First-principles data

ZnAsS in Pmn21 by LDA => density of states N(E) averaged over approximately EF ± 0.2 eV 0.296 states/eV per atom
ScPt2Zn in I4/mmm, No. 139 by MACE-MPA-0 (machine-learned potential) => single-crystal elastic constant C44 85.89 GPa, Poisson's ratio (Voigt–Reuss–Hill average) 0.341, longitudinal acoustic velocity (polycrystalline average) 4.345 km s⁻¹, vt (polycrystal) 2.135 km s⁻¹, Debye temperature derived from elastic moduli 282.9 K
BaMgAg2V2O8 in P-3, No. 147 by HSE06 => theoretical Eg 4.37 eV
NbIr2 in I4/mmm, No. 139 by vdW-DF (remark: without LO-TO splitting) => highest Γ-point phonon frequency 155 cm-1
SiP in R3m, No. 160 by M06-SX => theoretical direct gap Eg,dir 2.821 eV [experiment: SiP (Cmc21): band gap = 1.71 eV]
SrAg2GaS4 in I-42m by HSE06 => density of states N(E) averaged over approximately EF ± 0.2 eV 0.313 states/eV per atom
Fe5NiGa2 in I4/mmm by PET-OMat-S (machine-learned potential) => volume per atom 12.1 Å³ per atom
Be2Zn3Se4Te in R3m, No. 160, (11-20) plane strained biaxially by -3% by r2SCAN => E_strain 16.93 meV atom⁻¹, mean in-plane normal stress in the tension-positive convention -4.263 GPa